Calculated properties

We ran GGA-PBEsol on rhombohedral Y₂C in No. 166 (at 4.5 GPa) and found that its resistivity at 300 K is 48.5 μΩ cm. Measurements on Y2C (R-3m) at ambient pressure find a resistivity of 217 μΩ cm (polycrystal, 300 K).

We ran r²SCAN on rocksalt ZrN (at 10 GPa) and found that its resistivity at 300 K is 12.4 μΩ cm. In the lab, ZrN (cubic (A1), Fm-3m) at ambient pressure shows a resistivity of 13.6 μΩ cm.

We ran r²SCAN on rocksalt YS (+0.8% biaxial strain in the (001) plane) and found that its resistivity at 300 K is 28.9 μΩ cm.

We ran GGA-PBEsol on trigonal BV₂ in No. 164 (on the lattice of CV2) and found that its resistivity at 300 K is 21.1 μΩ cm.

We ran GGA-PBEsol on hexagonal TiMoN₂ in No. 187 (on the lattice of HfMoN2) (remark: doubtful) and found that its resistivity at 300 K is 122.7 μΩ cm.

When B2 RuSi is calculated with r²SCAN, the resistivity at 300 K is 4.7 μΩ cm.

We ran r²SCAN on B2 YRh in No. 221 and found that its resistivity at 300 K is 6.2 μΩ cm.

When cubic Rb in No. 229 (+2.4% biaxial strain in the (111) plane) is calculated with GGA-PBEsol, the resistivity at 300 K is 16.8 μΩ cm. Experiment gives unstrained Rb (bcc, Im-3m) a resistivity of 12.5 μΩ cm (293.15 K).